formula  symmetry  case  functional  result  experiment
orthorhombic Ti<sub>3</sub>GeO<sub>8</sub>  Cmmm  -  the RPA on the bulk modulus (on r2SCAN's orbitals)  bulk modulus K calculated within the RPA 235 GPa  -
chalcopyrite CuGaS2  I-42d  (110) surface  r2SCAN+rVV10  specific surface energy 0.70 J/m^2  -
hexagonal FeCo<sub>3</sub>Ni<sub>3</sub>  P6<sub>3</sub>/m  -  r²SCAN  magnetic moment 1.45 μB per atom  -
CsCrF4  P-62m  -  r2SCAN+U  V/N 17.3 Å³ per atom  volume 17.28 Å³/atom (293 K, diffraction)
tetragonal Ca<sub>4</sub>SbAsO  I4mm  -  r2SCAN+rVV10  bulk modulus B<sub>0</sub> 56 GPa  -
orthorhombic CrCeN2  Pnma  -  PBEsol  formation energy from the elements -1.18 eV atom⁻¹  -
orthorhombic Y<sub>2</sub>MnS<sub>4</sub>  Cmc2<sub>1</sub>  -  HSE06  magnetic moment 0.00 μB per atom  -
defect chalcopyrite ZnGa2Se4  I-4  -  the RPA on formation and cohesion (on r2SCAN's orbitals)  RPA cohesive energy 3.09 eV atom⁻¹; RPA energy of formation ΔE<sub>f</sub> -0.80 eV atom⁻¹  -